Computed values

According to PET-OMat-S (machine-learned potential), orthorhombic Au2BiNa4P (space group Amm2) (remark: without LO-TO splitting) has a highest-frequency Γ mode without LO–TO splitting of 302 cm⁻¹. At the SevenNet-0 (machine-learned potential) level, tetragonal AgEuFSe (space group P4/nmm) (remark: without LO-TO splitting) shows a highest-frequency Γ mode without LO–TO splitting of 260 cm⁻¹. At the DFT-PBEsol level, orthorhombic ditantalum pentoxide (Ta2O5) (space group Pmmn) (+1.5% uniaxial strain along [010]) (remark: without LO-TO splitting) shows a highest-frequency Γ mode without LO–TO splitting of 967 cm⁻¹. According to DFT (r2SCAN), Lu6TeS12 (space group R-3) (on the lattice of Sc6TeS12) (remark: without LO-TO splitting) has a highest-frequency Γ mode without LO–TO splitting of 377 cm⁻¹. According to hybrid DFT (HSE06), tetragonal AgGaSe4Zn2 (space group I-42m) (-2.4% uniaxial strain along [110]) (remark: without LO-TO splitting) has a highest-frequency Γ mode without LO–TO splitting of 254 cm⁻¹. According to DFT (r2SCAN), trigonal C8Mo2Si3Ti3 (space group P3m1) (remark: without LO-TO splitting) has a highest-frequency Γ mode without LO–TO splitting of 802 cm⁻¹. According to SevenNet-l3i5 (machine-learned potential), monoclinic O4SbSc (space group C2/m) (remark: without LO-TO splitting) has a highest-frequency Γ mode without LO–TO splitting of 839 cm⁻¹. At the DFT-PBEsol level, monoclinic ClN3Sr (space group P21/m) (remark: without LO-TO splitting) shows a highest-frequency Γ mode without LO–TO splitting of 2152 cm⁻¹. According to MACE-MPA-0 (machine-learned potential), orthorhombic GaOSc3 (space group Pmmm) (remark: without LO-TO splitting) has a highest-frequency Γ mode without LO–TO splitting of 466 cm⁻¹. According to hybrid DFT (HSE06), tetragonal HgRuZr2 (space group P4/mmm) (remark: without LO-TO splitting) has a highest-frequency Γ mode without LO–TO splitting of 228 cm⁻¹. At the DFT (r2SCAN) level, tetragonal Cd3SeSn2Te4 (space group I4mm) (on the lattice of Pb3Sn2SeTe4) (remark: doubtful: a control may not isolate what it is meant to, or may not be quite as described; without LO-TO splitting) shows a highest-frequency Γ mode without LO–TO splitting of 188 cm⁻¹. At the PET-MAD-S 1.6 (machine-learned potential) level, tetragonal Mo6NbTa (space group P4/mmm) (+2% biaxial strain in the (100) plane, other dimensions held) (remark: without LO-TO splitting) shows a highest-frequency Γ mode without LO–TO splitting of 216 cm⁻¹. According to DFT-PBEsol, tetragonal Cl4Cu2Zn (space group I-42m) (remark: without LO-TO splitting) has a highest-frequency Γ mode without LO–TO splitting of 285 cm⁻¹. According to HSE06+D3, O1-nickel(IV) oxide (+1.2% shear strain between [1-100] and [0001]) (remark: without LO-TO splitting) has a highest-frequency Γ mode without LO–TO splitting of 711 cm⁻¹. According to DFT-PBEsol, monoclinic At3Ca5Sb3Sr (space group Cm) (at 6 GPa) (remark: without LO-TO splitting) has a highest-frequency Γ mode without LO–TO splitting of 229 cm⁻¹. According to DFT-PBEsol, tetragonal Ag2Zn (space group I4/mmm) (remark: without LO-TO splitting) has a highest-frequency Γ mode without LO–TO splitting of 175 cm⁻¹. According to DFT-PBEsol, gamma′-trinickel aluminide (space group Pm-3m) (+3.6% biaxial strain in the (110) plane, other dimensions held) (remark: without LO-TO splitting) has a highest-frequency Γ mode without LO–TO splitting of 315 cm⁻¹. According to LDA+SOC, LaOBr (space group P4/nmm) (at 1.5 GPa) (remark: without LO-TO splitting) has a highest-frequency Γ mode without LO–TO splitting of 455 cm⁻¹. According to DFT-PBEsol, orthorhombic HfN4TiZr2 (space group Pmm2) (remark: without LO-TO splitting) has a highest-frequency Γ mode without LO–TO splitting of 575 cm⁻¹. In experiments on MoTe2 (P63/mmc), the highest zone-centre phonon is 290 cm⁻¹ (micro-Raman). According to rVV10, 2H-molybdenum(IV) telluride (space group P63/mmc) (remark: without LO-TO splitting) has a highest-frequency Γ mode without LO–TO splitting of 273 cm⁻¹. At the DFT-PBEsol level, monoclinic Eu4PdPt (space group C2/m) (remark: without LO-TO splitting) shows a highest-frequency Γ mode without LO–TO splitting of 124 cm⁻¹. At the DFT-PBEsol level, hexagonal Au3InPd2 (space group P-6m2) (remark: without LO-TO splitting) shows a highest-frequency Γ mode without LO–TO splitting of 215 cm⁻¹. At the GFN1-xTB (tight binding) level, tetragonal Al7As5Sb2 (space group I-4m2) (remark: without LO-TO splitting) shows a highest-frequency Γ mode without LO–TO splitting of 390 cm⁻¹. At the SevenNet-l3i5 (machine-learned potential) level, NiAg3In2 (space group P2/m) (remark: without LO-TO splitting) shows a highest-frequency Γ mode without LO–TO splitting of 157 cm⁻¹.